Formula  Space group  System  Method  Remark  Result  lab value
Cd5Zn2S7  P1  Al substituting for Cd (site 5 of 5), 1 in 10  HSE  -  calculated widest gap in the density of states around E_F 2.179 eV; calculated occupied-unoccupied gap 0.000 eV  -
cassiterite (tin(IV) oxide)  -  Se at the O position, sublattice concentration 1/16  GGA-PBEsol  -  calculated widest gap in the density of states around E_F 0.419 eV; calculated occupied-unoccupied gap 0.419 eV  undoped SnO2 (rutile, P42/mnm): band gap 3.7 eV
tetragonal platinous sulfide  -  Bi at the Pt position, sublattice concentration 1/16  WC  -  calculated widest gap in the density of states around E_F 0.227 eV; calculated occupied-unoccupied gap 0.000 eV  undoped PtS (P42/mmc): optical gap 0.8 eV (298 K)
Fe-langasite Ba3Fe3Si2TaO14  -  neutral Si self-interstitial, supercell of 46 atoms  r²SCAN  not the ground state  calculated widest gap in the density of states around E_F 0.719 eV; calculated occupied-unoccupied gap 0.000 eV  -
CsCuS  Cmcm  -  GGA-PBEsol  -  calculated widest gap in the density of states around E_F 1.456 eV; calculated occupied-unoccupied gap 1.456 eV  -
Ca3Li4Si2N6  C2/m, monoclinic  neutral Li vacancy, supercell of 30 atoms  r²SCAN  doubtful: the moment doesn't fit the electron count, so bands are partly filled on this k-mesh  calculated widest gap in the density of states around E_F 2.935 eV; calculated occupied-unoccupied gap 0.000 eV  -
Al3Ga2InP6  P3m1, trigonal  -  HSE  -  calculated widest gap in the density of states around E_F 1.963 eV; calculated occupied-unoccupied gap 1.963 eV  -
SnGe12Si3  P3m1, trigonal  -  HSE  -  calculated widest gap in the density of states around E_F 0.214 eV; calculated occupied-unoccupied gap 0.214 eV  -
InAl5P5Sb  Cm  -  HSE  -  calculated widest gap in the density of states around E_F 1.424 eV; calculated occupied-unoccupied gap 1.424 eV  -
o-hafnium(IV) oxide  Pca21, orthorhombic  Br at the O position (3-fold site), sublattice concentration 1/16  GW (G0W0 from r2SCAN)  -  calculated widest gap in the density of states around E_F 3.576 eV; calculated occupied-unoccupied gap 1.282 eV  undoped HfO2 (amorphous): band gap 5.7 eV (electron energy loss spectroscopy)
calcium carbonate (CaCO3)  P-1, triclinic  neutral C self-interstitial, supercell of 30 atoms  HLE17  -  calculated widest gap in the density of states around E_F 2.580 eV; calculated occupied-unoccupied gap 2.580 eV  -
Mg3Zn5O8  R3m  Sb substituting for Mg (site 3 of 3), 1 in 9  BEEF-vdW  -  calculated widest gap in the density of states around E_F 1.366 eV; calculated occupied-unoccupied gap 0.000 eV  -
Cu2SrO2  I41/amd, tetragonal  Ca at the Sr position, sublattice concentration 1/6  GGA-PBEsol  -  calculated widest gap in the density of states around E_F 1.658 eV; calculated occupied-unoccupied gap 1.658 eV  undoped Cu2SrO2 (tetragonal, I41/amd): optical gap 3.3 eV (direct, approximate)
trigonal elemental selenium  -  substitutional Mg dopant, dopant: Mg, 3.7%  LC-ωPBE  -  calculated widest gap in the density of states around E_F 5.860 eV; calculated occupied-unoccupied gap 5.860 eV  undoped Se (hexagonal selenium, P3121): band gap 1.8 eV (quoted experimental value)
Ga5In3TeSe7  P3m1, trigonal  Hg at the Ga position (site 3 of 5), sublattice concentration 1/15  r2SCAN+D3(BJ)  doubtful  calculated widest gap in the density of states around E_F 0.360 eV  -
wolframite-type indium orthoniobate  -  Sb at the In position, sublattice concentration 1/4  r²SCAN  -  calculated widest gap in the density of states around E_F 1.920 eV; calculated occupied-unoccupied gap 1.920 eV  -
beta-Si3N4  P63/m  Sb substituting for Si, 1 in 12  LDA  -  calculated widest gap in the density of states around E_F 1.806 eV; calculated occupied-unoccupied gap 0.000 eV  undoped Si3N4 (amorphous): band gap 5.0 eV (298 K)
minium (trilead tetraoxide)  -  Zr at the Pb position (6-fold site), sublattice concentration 1/12  GGA-PBEsol  -  calculated widest gap in the density of states around E_F 1.205 eV; calculated occupied-unoccupied gap 1.205 eV  undoped Pb3O4 (red lead, P42/mbc): band gap 2.25 eV
CuMgNaF6  P312, trigonal  neutral Cu self-interstitial, supercell of 27 atoms  HISS  doubtful  calculated widest gap in the density of states around E_F 3.897 eV  -
calcium monoaluminate (CaAl2O4)  P21/m, monoclinic  -  CAM-B3LYP  -  calculated widest gap in the density of states around E_F 10.18 eV; calculated occupied-unoccupied gap 10.18 eV  -
Al2Ga3InN6  P31m, trigonal  neutral N vacancy (next to 2 Al, 1 Ga and 1 In), supercell of 36 atoms  DD-r2SCANH  doubtful: the run may have ended in a false, metastable or unconverged electronic or spin state  calculated widest gap in the density of states around E_F 2.574 eV; calculated occupied-unoccupied gap 0.000 eV; net magnetic moment of the simulation cell (spin only) 0.250 μB; max. atomic spin moment m_s 0.023 μB  -
H6PNO4  I-42d  Si substituting for N, 1 in 4  PBE0  doubtful: the run may have ended in a false, metastable or unconverged electronic or spin state  calculated widest gap in the density of states around E_F 6.180 eV; calculated occupied-unoccupied gap 0.000 eV  undoped H6PNO4 (I-42d): optical gap 6.8 eV (approximate one-photon absorption edge)
MgBa2O3  C2/c, monoclinic  As at the O position (site 1 of 4), sublattice concentration 1/12  HSE  doubtful: the k-mesh, or the interpolation on it, may be too coarse  calculated widest gap in the density of states around E_F 2.041 eV; net magnetic moment of the simulation cell (spin only) 0.000 μB; max. atomic spin moment m_s 0.000 μB  -
Ba4N2FBr  R-3m, rhombohedral  Ge at the N position, sublattice concentration 1/8  RS-DDH  -  calculated widest gap in the density of states around E_F 0.721 eV; calculated occupied-unoccupied gap 0.000 eV; net magnetic moment of the simulation cell (spin only) 1 μB; max. atomic spin moment m_s 0.523 μB  -